1. Cs3FO4S (P-43m, No. 215): PBEsol+D3 CBM effective mass 0.45 mₑ
2. Co2Nb (P63/mmc, No. 194), -1% axial strain in the [0001] direction: MACE-MPA-0 (machine-learned potential) strain energy 0.667 meV atom⁻¹, tension-positive uniaxial stress -1.677 GPa
3. D019 WCo3 (P63/mmc), +2.4% biaxial strain in the (0001) plane: EAM (force field) atomic volume 13 Å³ per atom [measured: unstrained WCo3 (P63/mmc): volume = 11.69 Å³/atom (diffraction)]
4. Ge2Se8SiSn (P-4, No. 81): MS-PBEl (remark: doubtful: it relaxed to a cell whose proportions differ from the given one's by over 8%) ΔEf -0.3 eV/atom
5. CrPt12 (Im-3): HSE06 hybrid DFT (remark: not the ground state) calculated bandgap energy 0.0 eV
6. UCuP2 (I4/mmm): r2SCAN meta-GGA D(E) averaged from about 0.2 eV below to about 0.2 eV above EF 0.645 states/eV per atom, spin polarisation in the vicinity of the Fermi level 64.50 %, largest local magnetic moment (spin contribution) 2.006 μ_B
7. CaGa4La (F-43m, No. 216): MACE-MPA-0 (machine-learned potential) G_Hill 26.87 GPa, isotropic Young's modulus in the Voigt–Reuss–Hill (VRH) scheme 68.50 GPa, C11 92.07 GPa, C12 29.98 GPa, C44 24.40 GPa, Poisson's ratio from the Hill-averaged bulk and shear moduli 0.275
8. C4H5N3O2 (P1): HSE06+D3 calculated bandgap energy 3.4 eV
9. Hf3S8Ti, two-dimensional (2D) nanosheet, strained +3% along both in-plane axes: HSE06 hybrid DFT calculated bandgap energy 1.8 eV
10. As3CdCsO6 (R3, No. 146): GW (G0W0@PBE) calculated minimum direct band gap 4.367 eV
11. RuZn7 (Fm-3m), -1% uniaxial strain along [001]: DFT (PBEsol) D(E) averaged from about 0.2 eV below to about 0.2 eV above EF 0.477 states/eV per atom, tension-positive uniaxial stress -1.066 GPa
12. Br3CsTa (P63/mmc, No. 194): HSE06 hybrid DFT calculated bandgap energy 0.0 eV
13. Mg5Se3Te3Zn (P3m1, No. 156): HSE06 hybrid DFT atomic volume 29 Å³ per atom
14. Ag2SnSe2Te (Cmc21), at 1.5 GPa: DFT (PBEsol) atomic volume 28 Å³ per atom
15. AgBaNaS4Ti (I-4, No. 82): DSH calculated minimum direct band gap 2.488 eV
16. rocksalt sodium chloride (Fm-3m, No. 225): DFT (PBEsol) directionally averaged hole effective mass (harmonic mean) 1.253 mₑ